DFT results

When VTiPtSe6 in #156 (in the unit cell of VSnPtSe6) is calculated with r2SCAN+rVV10, the computed bandgap energy is 0.00 eV. When HfZr2S3Se3 in #8 ((001) plane strained biaxially by +1.6%) is calculated with HSE06+D3(BJ), the computed bandgap energy is 1.51 eV. We ran SCAN on RuIrNi3Al5 in #99 ((001) plane strained biaxially by +3%) and found that its computed bandgap energy is 0.00 eV. We ran CAM-B3LYP on K2InBr4Cl in #107 and found that its computed bandgap energy is 6.47 eV. We ran LAK on Fe4CoNi3 in #99 ((100) plane strained biaxially by +1%) and found that its computed bandgap energy is 0.00 eV. We ran HSE06+D3 on SnSe2 (tin diselenide) in #166 and found that its computed bandgap energy is 1.15 eV. Experiment gives SnSe2 (CdI2 type, P-3m1) a band gap of 1.03 eV (single crystal, 77 K, indirect, forbidden transitions, phonon energy ignored, optical absorption edge). We ran CAM-B3LYP on monoclinic Ba2BiTaO6 (uniaxial [001] strain of -0.75%) and found that its computed bandgap energy is 6.48 eV. As measured, Ba2BiTaO6 (R-3) has a band gap of 3.2 eV (film, 40 nm, optical absorption). We ran LDA (VWN) on InSb (indium antimonide) in #194 (under 1 GPa) and found that its computed bandgap energy is 0.00 eV. Experiment gives InSb (sphalerite, F-43m) at ambient pressure a band gap of 0.17 eV (300 K, direct). When WMo2S2Se2Te2 in #156 ((0001) plane strained biaxially by -3%) is calculated with PBE0, the computed bandgap energy is 0.73 eV. When MgZn2O3 in P-3m1 is calculated with DFT (PBEsol), the computed bandgap energy is 1.51 eV. In the lab, MgZn2O3 (alloy, P63mc) shows a band gap of 3.99 eV (film, optical transmission). We ran LDA+U on Sc2MnTeO8 in #65 (in the ferromagnetic phase) and found that its computed bandgap energy is 0.74 eV. We ran DFT-LDA on PbSnGePAs in #1 and found that its computed bandgap energy is 0.00 eV. When Cr3FeS4 in #121 (in the unit cell of Cu3FeS4) is calculated with hybrid DFT (HSE06), the computed bandgap energy is 0.00 eV. When Cd2Hg3S2Te3 in #44 (under 6 GPa) is calculated with DFT-LDA, the computed bandgap energy is 0.00 eV. We ran LAK on Ca3PdGa3Ge2 in #189 ((0001) plane strained biaxially by +2%) and found that its computed bandgap energy is 0.00 eV. We ran rVV10 on C4H2N4S4 in #15 (under 6 GPa) and found that its computed bandgap energy is 2.71 eV. When Cr5PtPdNi3 in #38 is calculated with DFT (PBEsol) (remark: doubtful), the computed bandgap energy is 0.00 eV. When MgZrSe2 in #194 is calculated with DFT-LDA, the computed bandgap energy is 0.33 eV. We ran hybrid DFT (HSE06) on Hf2S (dihafnium sulfide) in #194 (uniaxial [1-100] strain of -0.8%) and found that its computed bandgap energy is 0.00 eV. When AlMo5 in #65 ((010) plane strained biaxially by +0.75%) is calculated with hybrid DFT (HSE06), the computed bandgap energy is 0.00 eV. When Ag3TlTiS4 in #215 is calculated with hybrid DFT (HSE06), the computed bandgap energy is 2.48 eV. We ran DD-r2SCANH on Mg4SSe3 in Amm2 (+1.2% biaxial strain in the (001) plane) and found that its computed bandgap energy is 4.46 eV. When Zr3Ni4Ge2Si2 in #71 is calculated with r2SCAN-L, the computed bandgap energy is 0.00 eV. When Cu4IrNiAl6 in #99 (in the unit cell of Ru4IrNiAl6) is calculated with hybrid DFT (HSE06), the computed bandgap energy is 0.00 eV.